Calculated properties

revPBE run on body-centered cubic Ta finished: atomic volume = 18.5 A^3/atom; vs lab value: volume 18.06 Å³/atom (diffraction)
MACE-MPA-0 (machine-learned potential) run on cubic FeVSb finished: atomic volume = 16.2 A^3/atom
SCAN run on Sn2ZrGeS4Se4 (C2) finished: atomic volume = 29.7 A^3/atom
PBE run on ordered Zr0.5Ti0.5Ge (R-3m), under uniaxial strain of +0.8% in the [0001] direction (remark: doubtful) finished: ⟨v_F⟩ = 3.688 10⁵ m/s
r2SCAN run on MoSSe, nanosheet finished: CBM depth below vacuum = 4.21 eV
PET-OMat-S (machine-learned potential) run on Co2RuMnGe2 (P-3m1) finished: elastic tensor component C44 = 73.61 GPa
PBE run on Cr2FeSi2P10 (P21/c) finished: total magnetic moment per atom = 0.27 μ_B/atom
GW (G₀W₀@PBEsol) run on cubic perovskite ZrSrO3 finished: computed direct band gap = 5.370 eV
PBEsol+D3 run on In3PAsSb (Imm2), +1.5% equibiaxial strain in (001) finished: atomic volume = 29.4 A^3/atom
HSE06 run on ordered Si0.125Ge0.875 (P-43m), (111) in-plane biaxial strain of +1.6%, no out-of-plane cell relaxation (remark: doubtful: the step to a band edge, which was taken from another method's bands, may not hold here) finished: computed energy gap = 0.46 eV
PET-OMat-S (machine-learned potential) run on AlGaInAs3 (Imm2), under uniaxial strain of -1.5% in the [010] direction finished: strain energy = 1.611 meV/atom, uniaxial stress σ (positive in tension) = -1.330 GPa
SevenNet-l3i5 (machine-learned potential) run on Ge9Sn2Si (Cm), +1.5% uniaxial deformation along [001], cell otherwise fixed finished: strain energy = 1.597 meV/atom, uniaxial stress σ (positive in tension) = 1.330 GPa
PBE run on ordered Sn0.125Si0.875C (R3m), under uniaxial strain of -1% in the [11-20] direction (remark: doubtful: the gap is so narrow that the bands may be inverted) finished: hole effective mass (harmonic mean over directions) = 0.620 m_0
PBEsol run on Ti2HfN3 (C2/m), (001) in-plane biaxial strain of +3%, no out-of-plane cell relaxation finished: electronic DOS in a window of about ±0.4 eV centered on the Fermi energy = 0.412 states/eV per atom, strain energy = 34.62 meV/atom, mean biaxial stress (tension positive) = 17.36 GPa
GW (G₀W₀@PBE) run on wurtzite MgO, under uniaxial strain of +1.6% in the [11-20] direction finished: computed direct band gap = 5.500 eV; vs lab value: unstrained MgO (cubic, Fm-3m): band gap 7.5 eV
PBEsol run on CuPdLa2Sb4 (P-4m2) finished: unit-cell edge length a = 4.416 Å, cell parameter along the c axis = 10.01 Å, theoretical density = 7.952 g/cm³, avg. NN distance r_NN = 2.930 Å, min. Cu–1NN distance = 2.664 Å, maximum distance from Cu to its first-shell neighbors = 2.664 Å
PBEsol run on FeYBC (P4mm) finished: theoretical density = 5.848 g/cm³, avg. NN distance r_NN = 1.901 Å, unit-cell edge length a = 3.519 Å, cell parameter along the c axis = 7.684 Å, mean radius of the first coordination shell around the yttrium site = 2.670 Å
GFN1-xTB (tight binding) run on TaSi4C5 (P3m1) finished: atomic volume = 11.8 A^3/atom
PBE+SOC run on α-WO3 (P4/nmm), -1% equibiaxial strain in (100) (remark: doubtful) finished: hole effective mass (harmonic mean over directions) = 1.687 m_0
PBE+D3(BJ) run on TiF2Br2 (Cmmm), +0.8% equibiaxial strain in (010) finished: unit-cell edge length a = 3.942 Å, b-axis lattice constant = 16.04 Å, cell parameter along the c axis = 3.938 Å, theoretical density = 3.277 g/cm³, avg. NN distance r_NN = 2.142 Å, min. Ti–1NN distance = 1.969 Å
PBE run on Ni4Pd3 (R-3m), non-spin-polarized finished: atomic volume = 12.9 A^3/atom
r2SCAN run on GeScBiTe4 (I-4m2), +3% uniaxial strain along [001], other dimensions held finished: avg. NN distance r_NN = 2.986 Å, min. Sc–1NN distance = 2.932 Å, maximum distance from Sc to its first-shell neighbors = 3.040 Å
PW91 run on Nb3Hf5C8 (P4/mmm), ordered P4/mmm structure with 17% unlike-atom pairs (remark: doubtful: it includes the strain energy of another functional's geometry) finished: formation energy = -0.86 eV/atom
PBE run on TiMoHf2 (Fm-3m) (remark: doubtful) finished: electronic DOS in a window of about ±0.2 eV centered on the Fermi energy = 1.579 states/eV per atom, ⟨v_F⟩ = 3.633 10⁵ m/s, largest local magnetic moment (spin contribution) = 1.047 μ_B
PBE+D3(BJ) run on ordered Cd0.5Hg0.5Br2 (P-4m2), +2% equibiaxial strain in (001) finished: computed energy gap = 1.65 eV
r2SCAN run on Co2Fe3V3 (P-4m2) (remark: doubtful) finished: total magnetic moment per atom = 1.10 μ_B/atom
PBEsol run on C15 Co2Ti (Fd-3m) finished: DOS at E_F = 1.457 states/eV per atom
PBE run on SrCaMn2Bi4 (P4mm) (remark: not the ground state) finished: computed energy gap = 0.00 eV
BLYP run on wurtzite Si0.5Ge0.5, under uniaxial strain of +2.4% in the [11-20] direction (remark: without LO-TO splitting) finished: highest optical phonon frequency at Γ = 378 cm-1; vs lab value: Si0.5Ge0.5 (diamond-type random alloy, Fd-3m): highest zone-centre phonon 490 cm⁻¹ (film, 300 K, Raman scattering)
PBEsol run on IrPdSi (P-62m) finished: electronic DOS in a window of about ±0.2 eV centered on the Fermi energy = 0.641 states/eV per atom
PBE run on ScIn2GaO6 (R3) finished: atomic volume = 12.0 A^3/atom
r2SCAN run on fcc Au finished: bulk modulus = 156 GPa; vs lab value: bulk modulus 180 GPa (fcc)